DFT results

## rhombohedral B$_2$MnO$_6$Sr (space group R$\bar{3}$)
WC results
max. atomic spin moment m$_s$: 2.741 μB

## monoclinic Cd$_2$Pb$_8$S$_3$Se$_6$Te (space group Pm)
PBEsol results
theoretical density: 8.014 g/cm^3
average nearest-neighbor distance: 2.937 angstrom
lattice parameter a: 7.313 angstrom
lattice constant b: 4.236 angstrom
cell length c: 17.43 angstrom
β (conventional cell): 98.13 °

## clinopyroxene MgGeO3 (space group C2/c), Si substituting for Ge, 1 in 8
PBEsol results
remark: doubtful: the cell isn't fully relaxed
calculated largest E$_g$ near the Fermi energy: 2.766 eV
calculated energy gap between occupied and unoccupied states: 2.766 eV
observed: undoped MgGeO3 (Pbca): optical gap = 5.68 eV (polycrystal, 295 K, diffuse reflectance)

## orthorhombic Ga$_5$In$_3$P$_8$ (space group Pmm2), point defect Va$_{\mathrm{P}}^{×}$ (site 4 of 6), 32-site supercell, all Δμ = 0 relative to the elemental phases
WC results
remark: doubtful: it includes the strain energy of another functional's geometry
formation energy E$_f$: 3.0 eV